YHf2B6 (P6/mmm) by GGA-PBEsol -> electrical resistivity at 300 K 7 μΩ·cm
RhRu (Pmmn, No. 59) by GGA-PBEsol -> electrical resistivity at 300 K 8 μΩ·cm
Ta3C2Si (P63/mmc) by GGA-PBEsol -> electrical resistivity at 300 K 38 μΩ·cm
Zn2InZr (P4/mmm, No. 123) by r²SCAN -> electrical resistivity at 300 K 15 μΩ·cm
AlB2-type ZrB2 (P6/mmm, No. 191) by GGA-PBEsol -> electrical resistivity at 300 K 5 μΩ·cm; vs measured: resistivity 9.2 μΩ cm (hexagonal)
In (I4/mmm), +2% uniaxial strain along [001] by GGA-PBEsol -> electrical resistivity at 300 K 7 μΩ·cm; vs measured: unstrained In (I4/mmm): resistivity 8 μΩ cm (polycrystal, 273 K, handbook value)
Zn4AuPd3 (P4/mmm, No. 123) by GGA-PBEsol -> electrical resistivity at 300 K 8 μΩ·cm
Al4Ta (R-3m, No. 166) by GGA-PBEsol -> electrical resistivity at 300 K 15 μΩ·cm